GGA-PBE run on B1 N2 Sb1 (Pmmn, orthorhombic) finished: ρ = 5.494 g/cm³, mean nearest-neighbor separation = 1.642 angstrom, a = 2.734 angstrom, lattice parameter b = 4.644 angstrom, c-axis lattice parameter = 7.643 angstrom, average nearest-neighbor distance at the 3-coordinate Sb site = 2.272 angstrom
GGA-PBEsol run on RuFeNiSi6 (Imm2) finished: ρ = 5.320 g/cm³, mean nearest-neighbor separation = 2.312 angstrom, a = 3.800 angstrom, lattice parameter b = 5.766 angstrom, c-axis lattice parameter = 10.94 angstrom, average nearest-neighbor distance at the 8-coordinate Fe site = 2.325 angstrom
DFT-LDA run on In1 Nb1 O6 Pb2 (P4/mmm, tetragonal) finished: ρ = 8.996 g/cm³, mean nearest-neighbor separation = 2.126 angstrom, a = 4.038 angstrom, c-axis lattice parameter = 8.129 angstrom, average nearest-neighbor distance at the 6-coordinate Nb site = 1.983 angstrom
GGA-PBE run on Ag (Cmcm) finished: ρ = 9.546 g/cm³, mean nearest-neighbor separation = 2.834 angstrom, a = 2.834 angstrom, lattice parameter b = 9.192 angstrom, c-axis lattice parameter = 2.882 angstrom, smallest separation between any silver atom and another atom = 2.834 angstrom; vs observed: Ag (cubic close-packed, Fm-3m): density 10.5 g/cm³
DFT-LDA run on Ce1 Cs1 O2 (P4/mmm, tetragonal) finished: ρ = 5.969 g/cm³, mean nearest-neighbor separation = 2.419 angstrom, a = 4.374 angstrom, c-axis lattice parameter = 4.434 angstrom, average nearest-neighbor distance at the 4-coordinate Ce site = 2.187 angstrom
PBE+D3(BJ) run on Sb2S3 (R-3m) finished: ρ = 4.767 g/cm³, mean nearest-neighbor separation = 2.706 angstrom, a = 3.883 angstrom, c-axis lattice parameter = 27.18 angstrom, mean first-shell distance at the S site = 2.769 angstrom; vs observed: Sb2S3 (stibnite, Pnma): density 4.63 g/cm³ (calculated from X-ray cell)
r2SCAN meta-GGA run on YGa3Al4N8 (Cm) finished: ρ = 4.612 g/cm³, mean nearest-neighbor separation = 1.918 angstrom, a = 21.45 angstrom, lattice parameter b = 3.212 angstrom, c-axis lattice parameter = 5.609 angstrom, lattice parameter β (conventional cell) = 105.1 deg
PBE+D3(BJ) run on HfSSe (P63mc) finished: ρ = 6.904 g/cm³, mean nearest-neighbor separation = 2.579 angstrom, a = 3.660 angstrom, average nearest-neighbor distance at the 6-coordinate Hf site = 2.602 angstrom
PBE+D3(BJ) run on S4 Se2 Sn3 (P3m1, trigonal) finished: ρ = 5.060 g/cm³, mean nearest-neighbor separation = 2.619 angstrom, a = 3.720 angstrom, c-axis lattice parameter = 17.58 angstrom
GGA-PBEsol run on Bi1 F6 Na1 (R-3, rhombohedral) finished: ρ = 4.360 g/cm³, mean nearest-neighbor separation = 2.054 angstrom, a = 5.452 angstrom, c-axis lattice parameter = 15.36 angstrom, average nearest-neighbor distance at the 6-coordinate Bi site = 2.018 angstrom; vs observed: a = 5.47 Å (powder)
GGA-PBEsol run on In2GaSb3 (P-3m1) finished: ρ = 7.068 g/cm³, mean nearest-neighbor separation = 2.932 angstrom, a = 4.157 angstrom, c-axis lattice parameter = 10.43 angstrom, average nearest-neighbor distance at the 6-coordinate Ga site = 2.861 angstrom
GGA-PBEsol run on GaAlN2 (P-4m2) finished: ρ = 4.743 g/cm³, mean nearest-neighbor separation = 1.914 angstrom, a = 3.141 angstrom, c-axis lattice parameter = 8.851 angstrom, average nearest-neighbor distance at the 4-coordinate N site = 1.921 angstrom
GGA-PBE run on Cu3 Pd3 Sn2 (R-3m, rhombohedral) finished: ρ = 9.982 g/cm³, mean nearest-neighbor separation = 2.683 angstrom, a = 4.418 angstrom, c-axis lattice parameter = 22.07 angstrom, mean first-shell distance at the Pd site = 2.867 angstrom
GGA-PBE run on Al1 C2 Ge1 Zr4 (P-6m2, hexagonal) finished: ρ = 5.959 g/cm³, mean nearest-neighbor separation = 2.471 angstrom, a = 3.330 angstrom, c-axis lattice parameter = 14.17 angstrom, average nearest-neighbor distance at the 12-coordinate Ge site = 3.124 angstrom
GGA-PBE run on Al3 Bi1 O6 (R3, rhombohedral) finished: ρ = 6.219 g/cm³, mean nearest-neighbor separation = 1.938 angstrom, a = 5.133 angstrom, c-axis lattice parameter = 13.55 angstrom, average nearest-neighbor distance at the 6-coordinate Bi site = 2.394 angstrom
GGA-PBEsol run on ZnPt (P213) finished: ρ = 15.04 g/cm³, mean nearest-neighbor separation = 2.550 angstrom, a = 4.863 angstrom, average nearest-neighbor distance at the 7-coordinate Zn site = 2.605 angstrom
GGA-PBEsol run on Be3 Hg1 S2 Se2 (R3m, rhombohedral) finished: ρ = 5.197 g/cm³, mean nearest-neighbor separation = 2.186 angstrom, a = 3.650 angstrom, c-axis lattice parameter = 37.36 angstrom, average nearest-neighbor distance at the 4-coordinate Hg site = 2.588 angstrom
r2SCAN meta-GGA run on SiWO5 (Pmmm), at 8 GPa finished: ρ = 6.188 g/cm³, mean nearest-neighbor separation = 1.791 angstrom, average nearest-neighbor distance at the 5-coordinate Si site = 1.801 angstrom
r2SCAN meta-GGA run on 3R-CuAlO2 finished: ρ = 5.137 g/cm³, mean nearest-neighbor separation = 1.875 angstrom, a = 2.843 angstrom, c-axis lattice parameter = 16.97 angstrom, smallest separation between any copper atom and another atom = 1.866 angstrom; vs observed: density 5.104 g/cm³ (rhombohedral, X-ray), a = 2.86, c = 16.94 Å (3-layer polytype, powder)
GGA-PBEsol run on Cl1 Cs2 F1 (P4/mbm, tetragonal) finished: ρ = 4.326 g/cm³, mean nearest-neighbor separation = 3.005 angstrom, a = 7.934 angstrom, c-axis lattice parameter = 3.906 angstrom, average nearest-neighbor distance at the 14-coordinate Cl site = 3.690 angstrom
r2SCAN meta-GGA run on wurtzite MgSe finished: ρ = 3.274 g/cm³, mean nearest-neighbor separation = 2.570 angstrom, a = 4.216 angstrom, c-axis lattice parameter = 6.806 angstrom, average nearest-neighbor distance at the 4-coordinate Mg site = 2.572 angstrom; vs observed: a = 4.145, c = 6.723 Å (hexagonal); MgSe (halite type, Fm-3m): density 4.27 g/cm³
r2SCAN meta-GGA run on Hf1 O6 Pb2 Ti1 (P4mm, tetragonal) finished: ρ = 9.095 g/cm³, mean nearest-neighbor separation = 2.049 angstrom, a = 5.653 angstrom, c-axis lattice parameter = 4.210 angstrom, smallest separation between any lead atom and another atom = 2.543 angstrom
r2SCAN meta-GGA run on Mo1 Na4 O8 W1 (F-43m, cubic), ε_[110] = +1.2%, uniaxial finished: ρ = 4.424 g/cm³, mean nearest-neighbor separation = 1.951 angstrom, shortest Mo–neighbor distance in the first coordination shell = 1.777 angstrom, maximum first-shell Mo–neighbour separation r_max = 1.778 angstrom, average transverse strain = -0.309 %
r2SCAN meta-GGA run on As1 In6 N3 P2 (P3m1, trigonal) finished: ρ = 5.797 g/cm³, mean nearest-neighbor separation = 2.297 angstrom, a = 3.865 angstrom, c-axis lattice parameter = 19.21 angstrom, mean first-shell distance at the In site = 2.333 angstrom
GGA-PBE run on Ta2NbCrV2C4 (Pm) finished: ρ = 9.519 g/cm³, mean nearest-neighbor separation = 2.074 angstrom, a = 5.268 angstrom, lattice parameter b = 3.046 angstrom, c-axis lattice parameter = 7.343 angstrom, lattice parameter β (conventional cell) = 103.5 deg
GGA-PBEsol run on Ca6O4SeS (P-3m1) finished: ρ = 3.478 g/cm³, mean nearest-neighbor separation = 2.505 angstrom, a = 3.581 angstrom, c-axis lattice parameter = 17.86 angstrom, mean first-shell distance at the Ca site = 2.507 angstrom
PBE+D3(BJ) run on Cd1 O2 Sn1 (Pm, monoclinic) finished: ρ = 6.390 g/cm³, mean nearest-neighbor separation = 2.140 angstrom, a = 5.098 angstrom, lattice parameter b = 3.487 angstrom, c-axis lattice parameter = 11.55 angstrom, lattice parameter β (conventional cell) = 92.21 deg
r2SCAN+D3(BJ) run on S1 Se1 Sn1 (P3m1, trigonal), 10% unlike-species pairs, P3m1 ordering finished: ρ = 5.171 g/cm³, mean nearest-neighbor separation = 2.638 angstrom, a = 3.743 angstrom, c-axis lattice parameter = 30.40 angstrom
GGA-PBEsol run on Ge2 Sc2 Se1 Te4 (Cm, monoclinic) finished: ρ = 5.675 g/cm³, mean nearest-neighbor separation = 2.780 angstrom, a = 12.87 angstrom, lattice parameter b = 5.784 angstrom, c-axis lattice parameter = 9.042 angstrom, lattice parameter β (conventional cell) = 134.2 deg
r2SCAN meta-GGA run on C1 Ga1 Y3 (Pm-3m, cubic) finished: ρ = 5.057 g/cm³, mean nearest-neighbor separation = 2.628 angstrom, a = 4.855 angstrom, average nearest-neighbor distance at the 12-coordinate Ga site = 3.433 angstrom
GGA-PBEsol run on F8 Hg1 Mg3 (Pmmm, orthorhombic) finished: ρ = 4.691 g/cm³, mean nearest-neighbor separation = 2.017 angstrom, a = 3.154 angstrom, lattice parameter b = 6.863 angstrom, c-axis lattice parameter = 6.958 angstrom, average nearest-neighbor distance at the 6-coordinate Hg site = 2.239 angstrom
GGA-PBEsol run on IrCu (R-3m) finished: ρ = 16.38 g/cm³, mean nearest-neighbor separation = 2.610 angstrom, a = 2.665 angstrom, c-axis lattice parameter = 12.65 angstrom, average nearest-neighbor distance at the 12-coordinate Ir site = 2.638 angstrom